Calculated properties

Formula & Space group & System & Method & Remark & Result & measured \\
\hline
KAu₂PO₄ & I4̄2m & in the unit cell of KAg₂PO₄ & DFT-HSE06 & doubtful & calculated lowest direct bandgap 1.802 eV & - \\
Cd₃Zn₂Se₃Te₂ & Cm & -2.25% [100] uniaxial strain & DFT-HSE06 & - & calculated lowest direct bandgap 1.394 eV & - \\
Ti₃S₅Te & P31m & - & HSE06+D3(BJ) & doubtful & calculated lowest direct bandgap 0.847 eV & - \\
Rb₆O₂ClBr & Cmmm & - & v2-sregTM & - & calculated lowest direct bandgap 0.587 eV & - \\
CdTiO₃ (cadmium titanium oxide) & Pnma & - & evGW0@r2SCAN & - & calculated lowest direct bandgap 3.849 eV; median optical transition energy 7.111 eV & band gap = 2.8 eV (powder, diffuse reflectance) \\
Ag₃P₁₁ (silver phosphide) & Cm & - & PBE0 & - & calculated lowest direct bandgap 2.575 eV & - \\
HfSnPtSe₆ (hafnium tin platinum selenide) & R3 & at p = 1 GPa & rev-vdW-DF2 & - & calculated lowest direct bandgap 0.789 eV & - \\
SiH₈ & I4̄m2 & at p = 0.5 GPa & evGW@r2SCAN & - & calculated lowest direct bandgap 12.32 eV & - \\
C₁₄H₁₄N₄O₆ & P1̄ & [010] axis strained by +2.4%, remaining dimensions unchanged & HSE06+D3 & - & calculated lowest direct bandgap 3.476 eV; strain-induced change in total energy 0.682 meV/atom; stress along the uniaxial loading direction (positive for tension) 1.446 GPa & - \\
TiSnSe₄O₁₂ & P1̄ & - & LAK & - & calculated lowest direct bandgap 3.387 eV & - \\
C₁₈H₁₀Cl₂O₂S₂ & P1̄ & at p = 2 GPa & evGW0@PBEsol & - & calculated lowest direct bandgap 2.801 eV & C18H10Cl2O2S2 (P-1) at ambient pressure: optical gap = 2.08 eV (295 K, optical spectroscopy) \\
PbO₂ (lead oxide) & Pnma & (010) plane strained biaxially by +1.5% & DFT-HSE06 & doubtful & calculated lowest direct bandgap 0.663 eV & - \\
ordered Sn₀.₅Ge₁.₅O₃ & R3 & - & DFT-HSE06 & - & calculated lowest direct bandgap 4.226 eV; hole eff. mass (directional harmonic avg.) 0.766 m0 & - \\
Cu₂SiSe₂S & Cmc2₁ & - & PBEsol+D3(BJ) & - & calculated lowest direct bandgap 0.900 eV & - \\
Zn6S2Te3Se & P1 & at 2 GPa & BEEF-vdW & - & calculated lowest direct bandgap 1.322 eV & - \\
Ga₂AlN₃ (gallium aluminum nitride) & P3m1 & (0001) plane strained biaxially by -1% & evGW0@r2SCAN & - & calculated lowest direct bandgap 4.255 eV & Ga2AlN3 (alloy, P63mc): band gap = 4.09 eV (film, photoluminescence peak) \\